Formula, Symmetry, System, observed, Method, Remark, Result
Y₃GeN₂, No. 194, -, -, DFT-LDA, -, shear modulus 85 GPa; Young's modulus 210 GPa
Ni₅Ir₄, No. 139, -, -, r2SCAN meta-GGA, -, energy of formation 0.02 eV/atom
La5C2Cl9, P-1, -, -, "a learned potential, on slabs that it relaxed and DFT didn't", -, "mean surface energy of the equilibrium shape, from slabs that a learned potential relaxed and DFT didn't 0.509 J/m²; share of the equilibrium shape on its main form of face, from slabs that a learned potential relaxed and DFT didn't 14 %; flatness of the equilibrium shape, from slabs that a learned potential relaxed and DFT didn't 1.16; elongation of the equilibrium shape, from slabs that a learned potential relaxed and DFT didn't 1.22; sphericity of the equilibrium shape, from slabs that a learned potential relaxed and DFT didn't 0.93"
Fe6GeSi, P4/mmm, -, -, r2SCAN meta-GGA, -, largest atomic moment 2.74 μB; magnetisation 1.78 T; size of the spin polarisation at Fermi level 49 %; lead of parallel spins over the best other order 98 meV per magnetic atom
HfTi₂C₃, No. 71, -, -, DFT (PBEsol), -, volume 10.7 Å³/atom
PrLuSe₃, No. 63, -, "optical gap 1.56 eV (at an unstated temperature, by diffuse reflectance)", HSE06 hybrid DFT, 4f levels left out, calculated band gap 1.08 eV
Ca₂P₂Se₆, No. 14, -, -, r2SCAN+rVV10, -, bulk modulus 37 GPa
HfZr₂N, No. 36, element: Zr, -, "r2SCAN, with a core hole", -, mean Zr 3d5/2 binding energy with a core hole 178.69 eV; range of the Zr 3d5/2 binding energies over the sites 0.01 eV
Cu₂GeSeS₂, No. 36, -, -, r2SCAN meta-GGA, -, energy of formation -0.37 eV/atom
zinc blende MgSe(110) slab, -, -, -, band alignment in G0W0 (on r2SCAN's bands), -, ionisation energy by G0W0 7.85 eV; electron affinity by G0W0 at the most stable face 3.22 eV
Cu₂BeSnTe₄, No. 121, -, -, HSE06 hybrid DFT, -, calculated least direct gap 0.43 eV; calculated band gap with spin-orbit coupling 0.10 eV
normal spinel MgGa₂O₄(310) slab, -, -, -, r2SCAN meta-GGA, -, surface energy 1.44 J/m2
NaNdO2, I41/amd, -, -, r2SCAN meta-GGA, -, shear modulus 46 GPa; Young's modulus 118 GPa
CoRh₂O₄, No. 227, -, -, r2SCAN meta-GGA, -, energy of formation -1.01 eV/atom
MoGe₂(100) slab, No. 62, -, -, RPBE, -, work function 4.59 eV
Y₂Ru₂Si, No. 71, -, -, r2SCAN meta-GGA, -, net moment 0.00 μB/atom
Ca2CdAs2, Cm, (010) surface, -, the study of adsorption in HSE06+D4 (starting from r2SCAN+rVV10's structures), -, adsorption energy of O by HSE06+D4 -1.15 eV
GeSeS, No. 14, -, -, DD-r2SCANH with spin-orbit coupling, -, excess of the least direct gap over the band gap by DD-r2SCANH 0.36 eV
HoTa₃O₉, No. 11, -, -, r2SCAN meta-GGA, -, shear modulus 94 GPa; Young's modulus 235 GPa
Ag2CdSnSe2S2, C2, Ru on Sn's site, -, "the study of a defect (r2SCAN+rVV10, against HSE06's band edges)", -, "defect's formation energy in mid-gap, under the growth that favours it 2.35 eV"
UFe₂Si₂, No. 139, no spin, -, r2SCAN meta-GGA, -, shear modulus 113 GPa; Young's modulus 284 GPa
Ti2CuN, Cmcm, -, -, r2SCAN meta-GGA, -, density 5.99 g/cm³; energy above competing phases 5 meV/atom; cohesive energy 5.61 eV/atom; states at Fermi level 0.45 per eV per atom
Zr31InGa16, Fmm2, -, -, r2SCAN meta-GGA, -, net moment 0.00 μB/atom
B1 RbI(210) slab, -, -, -, r2SCAN meta-GGA, -, surface energy 0.15 J/m2